DFT results

Q: What does DFT (PBEsol) give for SrAs2O6 (P-31m)?
A: The volume per atom is 12.6 Å³/atom.

Task: estimate the r2SCAN meta-GGA result for zinc blende beryllium selenide (-0.75% strain applied along the [111] axis).
Answer: volume per atom 17.2 Å³/atom

Task: estimate the DFT (PBEsol) result for HfNi2Si2 (I4/mmm).
Answer: volume per atom 13.2 Å³/atom

Q: What does DFT (PBEsol) give for HfF2 (I4/mmm)?
A: The volume per atom is 12.2 Å³/atom.

Task: estimate the DFT (PBEsol) result for hcp Y (P63/mmc).
Answer: volume per atom 31.4 Å³/atom
In experiments on it, the volume is 33.18 Å³/atom (diffraction).

Q: What does DFT (PBE) give for calcium bismuthide (P-3m1) (remark: doubtful: it relaxed to a cell whose proportions differ from the given one's by over 8%)?
A: The volume per atom is 36.1 Å³/atom.

Q: What does DFT (PBEsol) give for CaCd2As2 (P-3m1)?
A: The volume per atom is 23.5 Å³/atom.
Experimentally, CaCd2As2 (P-3m1) has a volume of 23.99 Å³/atom (diffraction).

Q: What does DFT (PBEsol) give for SrCP2 (R-3m)?
A: The volume per atom is 29.8 Å³/atom.

Task: estimate the DFT (PBEsol) result for discandium carbide (P-3m1).
Answer: volume per atom 17.5 Å³/atom

Task: estimate the r2SCAN meta-GGA result for 211 MAX phase Nb2AlC.
Answer: volume per atom 14.5 Å³/atom

Task: estimate the LAK result for Li2PdO2 (Immm).
Answer: volume per atom 10.7 Å³/atom
In the lab, Li2PdO2 (Immm) shows a volume of 10.41 Å³/atom (diffraction).

Q: What does PET-OMAD-S+D3(BJ) (machine-learned potential) give for CaMg2Sb2 (P-3m1) (-0.5% isotropic strain within the (0001) plane)?
A: The volume per atom is 26.2 Å³/atom.
When unstrained CaMg2Sb2 (P-3m1) is measured, the volume is 28.51 Å³/atom (diffraction).

Task: estimate the DFT (PBEsol) result for Mg2PI (R-3m).
Answer: volume per atom 23.1 Å³/atom

Q: What does PET-MAD-S 1.6 (machine-learned potential) give for Ni3Sn2O2 (R-3m)?
A: The volume per atom is 14.5 Å³/atom.

Q: What does PET-OMAD-S (machine-learned potential) give for HfPd2In (Fm-3m)?
A: The volume per atom is 17.2 Å³/atom.

Task: estimate the DFT (PBEsol) result for rock salt scandium nitride (at p = 2 GPa).
Answer: volume per atom 11.0 Å³/atom
As measured, ScN (Fm-3m) at ambient pressure has a volume of 10.94 Å³/atom (diffraction).